Computed values

When LaYAl2O6 (#121) ([001] axis strained uniaxially by -0.5%) is calculated with SevenNet-l3i5 (machine-learned potential), the strain energy per atom is 0.208 meV per atom and the tension-positive uniaxial stress is -1.240 GPa.
We ran GGA-PBE on MgNiFe4O8 (#160) (strained +3.38% in shear between [11-20] and [0001]) and found that its spin polarization P close to the Fermi level is -12.25 %, its maximum local spin moment is 3.859 Bohr magnetons and its σ_shear is 1.584 GPa.
We ran GFN1-xTB (tight binding) on SnGe (F-43m) (at 6 GPa) and found that its volume per atom is 26.2 A^3/atom.
When FeCr2S2Se2 (#12) is calculated with GGA-PBE, the distance from selenium to the closest atom in its first coordination shell is 2.473 Å and the longest Se bond length in the first coordination shell is 2.539 Å.
We ran GGA-PBEsol on K2PdC2 (#164) (-0.75% biaxial strain parallel to (10-10)) and found that its wavenumber of the lowest-lying optical phonon at the Brillouin zone centre (negative if imaginary) is 52.47 cm-1, its orientationally averaged electronic relative permittivity εr,∞ is 5.868 and its long-wavelength index of refraction (isotropic average) is 2.422.
Measurements on unstrained TiCoGe (Fe2P type, P-62m) find a = 6.222, c = 3.728 Å. When TiCoGe (#189) (+2.4% biaxial strain parallel to (11-20)) is calculated with GGA-PBE, the unit-cell parameter a is 6.252 Å, the c is 3.847 Å, the density is 7.024 g/cm³, the ⟨dNN⟩ is 2.475 Å, the distance from cobalt to the closest atom in its first coordination shell is 2.375 Å and the longest Co bond length in the first coordination shell is 3.073 Å.
When Cs2HgSe (#225) (cell parameters taken from Cs2HgTe) is calculated with GGA-PBEsol, the wavenumber of the lowest-lying optical phonon at the Brillouin zone centre (negative if imaginary) is 24.16 cm-1, the orientationally averaged electronic relative permittivity εr,∞ is 6.207, the long-wavelength index of refraction (isotropic average) is 2.491 and the optical birefringence (extraordinary minus ordinary) is 0.000.
We ran PET-MAD-S 1.6 (machine-learned potential) on TaWMoAs3 (#38) and found that its wavenumber of the lowest-lying optical phonon at the Brillouin zone centre (negative if imaginary) is 67.87 cm-1.
When Sr3ZrTi2O9 (#164) (strained +2.25% in shear between [11-20] and [0001]) is calculated with MACE-MPA-0+D3(BJ) (machine-learned potential), the strain energy per atom is 2.209 meV per atom and the σ_shear is 2.454 GPa.
When Hf3Si3N8 (R3) is calculated with PET-OMAD-S (machine-learned potential), the wavenumber of the lowest-lying optical phonon at the Brillouin zone centre (negative if imaginary) is 77.65 cm-1.
When ordered Fe2As0.5P0.5 (#99) is calculated with SevenNet-0 (machine-learned potential), the formation energy is -0.32 eV/atom.
When ordered GeS0.2Te0.8 (#139) (at 1.5 GPa) is calculated with PET-MAD-S 1.6 (machine-learned potential), the volume per atom is 24.7 A^3/atom.
When CdI2-type MgI2 (P-3m1) (-1% biaxial strain in the (0001) plane) is calculated with HSE06, the computed lowest direct band-gap energy E_dir is 4.851 eV.
In the lab, GaN (P63mc) shows a volume of 11.52 Å³/atom (diffraction). We ran GFN1-xTB (tight binding) on wurtzite gallium(III) nitride (#186) and found that its volume per atom is 13.0 A^3/atom.
As measured, W0.5Mo0.5S2 (alloy, P63/mmc) has a smallest direct gap of 1.85 eV (photoluminescence). When ordered W0.5Mo0.5S2 (#187) is calculated with GGA-PBEsol, the computed lowest direct band-gap energy E_dir is 1.502 eV.
We ran vdW-DF-C09 on ordered Sr0.5Ca0.5RuO3 (#44) and found that its electronic density of states near the Fermi level (within about 0.2 eV) is 0.587 states/eV per atom, its spin polarization P close to the Fermi level is -17.76 % and its maximum local spin moment is 1.170 Bohr magnetons.